DFT results

Formula; Space group; System; measured; Functional; Remark; Result
L12 TiCo3; Pm-3m; -; -; DFT (PBEsol); doubtful: the run may have ended in a false, metastable or unconverged electronic or spin state; "density of states within about 0.2 eV of the Fermi level 1.331 states/eV per atom; spin polarisation near the Fermi level -42.51 %; largest spin moment on one atom 0.948 μB"
Sb₂Se₂ICl; C2/m; -; -; MACE-MPA-0+D3(BJ) (machine-learned potential); -; bulk modulus 19 GPa
LuHf₂NbO₈; I4̄; -; -; DFT (PBEsol); -; static dielectric constant 36.0
YAgSeTe; R-3m; -; -; r2SCAN+SOC; -; calculated smallest direct gap 2.063 eV
HfGeO4; I41/a; +1.2% uniaxial strain along [100]; -; DFT (PBEsol); -; calculated band gap 4.11 eV
Nb5W3; R32; -; -; DFT (r2SCAN); -; "density 12.00 g/cm³; mean distance to the nearest neighbour 2.661 Å; lattice constant a 7.432 Å; lattice constant c 8.818 Å; mean distance from W to its 12 nearest neighbours 2.972 Å; mean distance from Nb to its 12 nearest neighbours 2.953 Å"
Zr3ScCd4; I4mm; on the lattice of Zr3ScAu4; -; DFT (r2SCAN); -; density of states within about 0.2 eV of the Fermi level 0.513 states/eV per atom
Pd₃Se₂; R32; -; -; N12; -; volume 18.6 Å³/atom
YBiO₂I₂; P4mm; -; -; SevenNet-l3i5+D3(BJ) (machine-learned potential); -; lowest optical phonon at the zone centre (negative if imaginary) 50.60 cm⁻¹
ScTa3Nb4; P4/mmm; -; -; WC; -; density of states within about 0.2 eV of the Fermi level 1.522 states/eV per atom
ordered Cd₀.₈Mg₀.₂Te; R3m; -; -; PET-MAD-S 1.6+D3(BJ) (machine-learned potential); -; volume 34.2 Å³/atom
GaCl; Cmcm; uniaxial strain ∥ [001]: +0.8%; -; B1WC; -; calculated band gap 0.97 eV
HfSnO₄; Pmmm; -; -; mBEEF; -; volume 12.3 Å³/atom
YCuP; P6̄m2; -; -; optPBE-vdW; -; formation energy -1.03 eV/atom
MnCo₂Pd; P4mm; -; -; DFT (PBEsol); -; "density of states within about 0.2 eV of the Fermi level 0.781 states/eV per atom; mean Fermi velocity 2.954 10⁵ m/s; spin polarisation near the Fermi level -32.98 %; shear modulus (Hill average) 80.93 GPa; Young's modulus (Hill average) 212.7 GPa; elastic constant C11 307.4 GPa"
ScInAl₂O₆; P3̄m1; -; -; SevenNet-l3i5 (machine-learned potential); -; bulk modulus 186 GPa
MgHg₃SeTe₃; R3m; lattice fixed to that of MgCd₃SeTe₃; -; PET-MAD-S 1.6 (machine-learned potential); without LO-TO splitting; highest zone-center phonon frequency 265 cm-1
CdZn₄SeTe₄; R3m; -; -; r2SCANh; -; calculated smallest direct gap 1.362 eV
InGa₂N₂As; P3m1; +3.6% (101̄0) biaxial strain, out-of-plane dimension fixed; -; DFT (LDA); -; density of states within about 0.2 eV of the Fermi level 0.115 states/eV per atom
BaS₃; P4̄2₁m; -; BaS3 (P21212): volume 24.16 Å³/atom (diffraction); hybrid DFT (HSE06); -; volume 25.0 Å³/atom
RbKMg₂As₂; P4mm; -; -; MS2; doubtful: it includes the strain energy of another functional's geometry; formation energy -0.72 eV/atom
ordered InTe₀.₅Se₀.₅; Cm; -; -; MACE-MPA-0+D3(BJ) (machine-learned potential); "doubtful: it relaxed to a cell whose proportions differ from the given one's by over 8%; without LO-TO splitting"; highest zone-center phonon frequency 189 cm-1
Mg₃N₂; R3̄c; -; -; DFT (r2SCAN); -; volume 12.0 Å³/atom
Pt₃TeSSe₄; P3m1; +2% equibiaxial strain in (0001); -; r2SCAN+D3(BJ); -; lowest optical phonon at the zone centre (negative if imaginary) 30.81 cm⁻¹